First-principles data

trigonal iron(II) bromide (FeBr₂) (P3̄m1, no. 164), at the r2SCAN+U+rVV10 geometry / r2SCAN+U+rVV10 with independent particles and HSE06's gap, where absorption reaches 1 per μm (remark: by direct transitions alone, 0.16 eV above the indirect gap) / calculated optical gap: 3.15 eV
spinel mercury chromium sulfide / PBE0 / spin moment of Cr: 2.86 μB [measured: ordered moment = 2.7 μB (for Cr, give or take 0.1, at 1.5 K, by neutron diffraction, on a powder)]
hexagonal yttrium indium oxide (YInO₃) (P6₃cm, no. 185) / HSE06 / static dielectric constant: 12.7 [measured: static permittivity = 10 (hexagonal, 298 K, impedance analysis)]
tetragonal Ba₉O₃₀SrTi₁₀ (P4, no. 75) / RPBE / formation energy: -2.91 eV per atom
monoclinic BiGeRbS₄ (P2₁/c, no. 14) / HSE06+D3 / formation energy: -0.76 eV per atom
chalcopyrite silver gallium sulfide (I4̄2d, no. 122), at the r2SCAN geometry / PBEsol (remark: on the structure from r²SCAN, of the electrons alone, at long wavelengths) / refractive index: 2.71 / birefringence: 0.0609 [measured: refractive index = 2.4 (chalcopyrite, mid-infrared), size of the birefringence = 0.054 (at 10600 nm)]
rutile-type zinc fluoride / B3LYP / formation energy: -2.60 eV per atom [measured: formation enthalpy = -764 kJ/mol (298 K)]
layered LiVO2 (R-3m) / SCAN (remark: in its own antiferromagnetic order) / net magnetic moment: 0.00 μB per atom
OsSb2 (Pnnm), on the r2SCAN structure / HSE06 with spin-orbit coupling / calculated least direct gap: 1.38 eV
cubic cesium lead chloride / RPBE / isotropic shear modulus: 8.67 GPa / isotropic Young's modulus: 22.5 GPa / isotropic Poisson's ratio: 0.295 / elastic constant C11: 39.1 GPa / elastic constant C12: 7.9 GPa / elastic constant C13: 7.9 GPa [measured: shear modulus = 5.67 GPa (cubic perovskite, 323 K, Hill average of single-crystal constants, pulse ultrasonic elastic constants), Poisson's ratio = 0.373 (cubic perovskite, single crystal, 323 K, isotropic Hill average from single-crystal elastic constants, ultrasonic pulse)]
hexagonal potassium nonahydridorhenate (K₂ReH₉) (P6̄2m, no. 189) / vdW-DF2 / volume: 12.4 Å³ per atom [measured: volume = 12.30 Å³/atom (diffraction)]
trigonal sodium sulfite (Na₂SO₃) (P3̄, no. 147) / AM05 / lattice constant a: 5.509 Å / lattice constant c: 6.217 Å [measured: a = 5.44, c = 6.13 Å (G3_2)]
cubic CdS₄Yb₂ (Fd3̄m, no. 227) / LDA / net magnetic moment: 0.12 μB per atom
wurtzite zinc sulfide (P6₃mc, no. 186) / r2SCANh / static dielectric constant: 8.2 [measured: ZnS (ZnS type): static permittivity = 8.3]
δ-Y2S3 (P21/m), on the r2SCAN structure / an optimally tuned hybrid with spin-orbit coupling / calculated band gap: 2.88 eV [measured: band gap = 2.58 eV (monoclinic)]
blue gold (AuIn₂) / LAK / formation energy: -0.28 eV per atom [measured: formation enthalpy = -18 kcal/mol (298.15 K)]
double perovskite tricalcium tungstate / r2SCAN, corrected for spin-orbit coupling / calculated band gap: 3.56 eV [measured: band gap = 3.6 eV (powder, diffuse reflectance)]
trigonal cesium hexafluorohafnate (Cs₂HfF₆) (P3̄m1, no. 164) / BEEF-vdW / volume: 21.9 Å³ per atom [measured: volume = 19.65 Å³/atom (diffraction)]
BiMg2VO6 (Pnma) / r2SCAN+rVV10 / lattice constant a: 12.147 Å / lattice constant b: 5.437 Å / lattice constant c: 7.887 Å
tetragonal Au₂Ge₂La (I4/mmm, no. 139) / r2SCAN0 / formation energy: -0.70 eV per atom
delafossite CrO₂Pd / r²SCAN / lattice constant a: 2.920 Å / lattice constant c: 18.167 Å [measured: a = 2.923, c = 18.093 Å (delafossite, 300 K, hexagonal setting, synchrotron X-ray powder diffraction)]
zinc-blende ZnSe (F-43m) / PBEsol (remark: without LO-TO splitting) / highest zone-center phonon frequency: 209 cm⁻¹ [measured: highest zone-centre phonon = 205 cm⁻¹ (zinc blende, powder, 300 K, Raman scattering)]
1T-zirconium diselenide (P3̄m1, no. 164) / HSEsol / volume: 25.4 Å³ per atom
diamond cubic tin / r²SCAN / volume: 35.4 Å³ per atom [measured: volume = 34.19 Å³/atom (diffraction)]